Formula & Space group & System & experiment & Theory & Result \\
\hline
tetragonal yttrium tetraboride (YB4) & P4/mbm & - & volume = 10.16 Å³/atom (diffraction) & revTPSS & volume 10.0 Å³/atom \\
spinel sodium tungstate & - & - & a = 9.122 Å (cubic spinel, ceramic, 300 K, powder XRD) & AM05 & lattice constant a 9.194 Å \\
cubic magnesium sulfide (MgS) & F-43m & - & MgS (Fm-3m): volume = 17.61 Å³/atom (diffraction) & OFR2 & volume 22.2 Å³/atom \\
trigonal CsTa3O6(SeO3)2 & P-3m1 & - & - & PBE0 & calculated band gap 4.97 eV \\
cubic Er2CdS4 & Fd-3m & - & - & vdW-DF2 & formation energy -1.84 eV/atom \\
vacancy-ordered double perovskite cesium tellurium iodide & - & structure from r2SCAN with the rVV10 vdW correction & optical gap = 1.59 eV (approximate, UV-visible diffuse reflectance) & r2SCAN0 & calculated band gap 2.44 eV \\
Rh2FeSn & I4/mmm & - & - & r2SCAN & formation energy -0.38 eV/atom \\
tetragonal HgIn2Te4 & I-42m & - & HgIn2Te4 (I-4): volume = 33.81 Å³/atom (diffraction) & BLYP & volume 40.7 Å³/atom \\
xenotime-type lutetium phosphate & - & - & C33 = 382 GPa (Brillouin scattering), C44 = 84.6 GPa (Brillouin scattering), C66 = 21.7 GPa (Brillouin scattering) & PBE0 & elastic constant C33 394 GPa; elastic constant C44 83.4 GPa; elastic constant C66 23.3 GPa \\
hcp cadmium & P63/mmc & - & C33 = 51.3 GPa (hexagonal, single crystal, 293 K, ultrasonic), C44 = 20.1 GPa (hcp, 293 K), C66 = 37.74 GPa (single crystal, 300 K) & rVV10 & elastic constant C33 37.9 GPa; elastic constant C44 7.0 GPa; elastic constant C66 7.9 GPa \\
spinel-type potassium tetracyanomercurate & - & - & formation enthalpy = -32.2 kJ/mol & MS2 & formation energy 0.07 eV/atom \\
monoclinic lithium zirconate & - & - & formation enthalpy = -1760.2 kJ/mol (298.15 K) & rVV10 & formation energy -2.92 eV/atom \\